Formula; Space group; System; Functional; Remark; Volume [Å³/atom]; measured
ScAlWO6; #163; -; HSE06; -; 10.4; -
PtCl3I; #12; -; PET-MAD-S 1.6+D3(BJ) (machine-learned potential); doubtful; 24.8; -
RbK3In4Pb2Sn2; #107; -; r2SCAN+rVV10; -; 33.9; -
CsAg2YCl6; #148; -; TM; -; 32.0; -
Ga5P2As2Sb; #44; -; PET-OMAD-S (machine-learned potential); -; 22.7; -
Sn6Si3Ge; #160; -; GFN1-xTB (tight binding); -; 28.9; -
PdPtSi2; #26; -; r2SCAN+rVV10; -; 14.8; -
CsLaSTe; R3m; -; WC; -; 36.2; -
α-Pt2Si; -; -; r2SCAN; -; 15.4; volume 15.49 Å³/atom (diffraction)
Sc5Rh; #12; -; PET-MAD-S 1.6 (machine-learned potential); -; 22.0; -
CuZrGe; I4/mmm; -; PBEsol; -; 15.9; -
PtZn3; #194; -; r2SCAN+SOC; -; 14.0; -
YTiNO2; #24; -; PBEsol; -; 11.3; -
TiTa4; R-3m; -1.2% biaxial strain in the (0001) plane; LDA; -; 16.8; -
H; #205; -; vdW-DF; -; 11.9; -
Ta3Mo; Cmcm; -; r2SCAN; -; 17.4; -
V2WB6; #166; -; rMS-RPBEl; -; 8.2; -
Ba4Ge3O10; #139; +0.75% uniaxial strain parallel to [110]; optPBE-vdW; -; 13.7; -
CaMgAuAl; Cmc21; -; PBEsol; -; 21.4; -
Ta2O5; #65; ε_biax = +1.2% in the (100) plane; HSE06; -; 13.9; unstrained Ta2O5 (Pmmm): volume 12.73 Å³/atom (diffraction)
PbCd3Se2Te2; #38; -; r2SCAN; -; 32.7; -
TaNiSi; #216; at 20 gigapascals; r2SCAN; -; 13.7; -
SrInSnH; #156; -; LDA; -; 22.8; -
GeS2; #122; ε_biax = -1.5% in the (001) plane; HSE06; -; 24.3; unstrained GeS2 (I-42d): volume 22.88 Å³/atom (diffraction)